Computed values

Cl8 Hg2 Pd1 Rb2 (C2/m) by r2SCAN meta-GGA -> cell length a 11.55 angstrom, unit cell dimension b 6.845 angstrom, length of lattice vector c 9.896 angstrom, calculated density 4.329 g/cm³, mean distance to the closest neighbouring atom 2.489 angstrom, lattice angle β of the conventional cell 109.4 deg; vs observed: a = 11.462 Å (on the paper's own axes)
Au1 Bi1 O2 (P2_1/m) by DFT (PBEsol) -> formation energy from the elements -0.77 eV per atom